ZrIr2Pt in P4/mmm, neutral Pt-on-Ir antisite, 32-atom cell | r2SCAN+rVV10+SOC | density of electronic states g(E) within roughly 0.4 eV on either side of the Fermi level 0.494 states/eV per atom
Mg₂Hf₂CuAgZn₂ in P4̄m2, #115 | GGA-PBEsol | ΔE_mix vs. F4̄3m MgHfCuZn and F4̄3m MgHfAgZn 0.285 meV atom⁻¹
Hf₆FeNi in I4/mmm, #139, (100) facet, 8.9 Å film | r²SCAN | surface formation energy 1.8 J/m2
ErAu4 in I4/m, (101) surface, 3.5 Å film | GGA-PBEsol | surface formation energy 1.2 J/m2
Ca₆Mg₅Al in C2/m, #12, neutral Mg monovacancy (site 3 of 3), 24-atom cell, from the pure elements | PET-OMAD-S (machine-learned potential) | defect formation enthalpy ΔHf 0.5 eV
Zn₃PbS₄ in Pm3̄m, #221 | SevenNet-l3i5 (machine-learned potential) | bulk modulus K 75 GPa
TaAu₂ in Cmmm, #65 | r²SCAN | a 4.646 angstrom | cell parameter along the b axis 8.050 angstrom | c 2.746 angstrom | mass density 18.59 g/cc | nearest-neighbor distance averaged over all atoms 2.704 angstrom | average bond length from Ta to its 14 closest atoms 2.976 angstrom
FeNiZn₂ in P4mm, #99, neutral antisite Ni on the Zn sublattice (next to 4 Fe and 8 Zn), 32-atom cell | r²SCAN | density of electronic states g(E) within roughly 0.4 eV on either side of the Fermi level 0.496 states/eV per atom | spin polarisation of the electronic states near the Fermi level -39.11 % | total spin magnetic moment of the cell 27.2 Bohr magnetons | largest on-site spin moment 3.017 Bohr magnetons
BeSb₂ in C2/c, #15 | AM05 (remark: doubtful: it includes the strain energy of another functional's geometry) | E_form 0.1 eV atom⁻¹
AgZnGa in P3m1, #156 | PET-MAD-S 1.6 (machine-learned potential) | G_Hill 14.24 GPa | Hill Young's modulus EH 40.28 GPa | elastic stiffness coefficient c11 89.56 GPa | elastic stiffness coefficient c12 71.31 GPa | elastic stiffness coefficient c13 66.07 GPa | elastic stiffness coefficient c33 128.6 GPa
TiTa₅ in P2₁/m, #11 | r²SCAN | atomic volume 18 Å3/atom
ordered Sn₀.₁Ge₀.₈Si₀.₁ in R3m, #160, In on the Ge site (site 4 of 8), 1 in 24 | GGA-PBEsol (remark: doubtful: it relaxed to a cell whose proportions differ from the given one's by over 8%) | density of electronic states g(E) within roughly 0.4 eV on either side of the Fermi level 0.127 states/eV per atom
BiNbO4 in P-1 | r²SCAN | a 5.544 angstrom | cell parameter along the b axis 7.652 angstrom | c 7.969 angstrom [observed: a = 5.538, b = 7.618, c = 7.932 Å (single crystal, single-crystal X-ray diffraction, on the paper's own axes)]
RuPt in P4/mmm, #123, (110) facet, 9.5 Å film | r2SCAN+rVV10 | vacuum work function 5.4 eV
Ca₃V₂O₈ in C2/m, #12, Ir on the Ca site (site 1 of 2), 1 in 12 | HSE | a 10.19 angstrom | cell parameter along the b axis 5.506 angstrom | c 6.572 angstrom | atomic volume change ΔΩ/Ω0 0.394 %
CoNbGe₂ in P4/nmm, #129 | MACE-MPA-0 (machine-learned potential) (remark: without LO-TO splitting) | top zone-centre optical mode 278 cm-1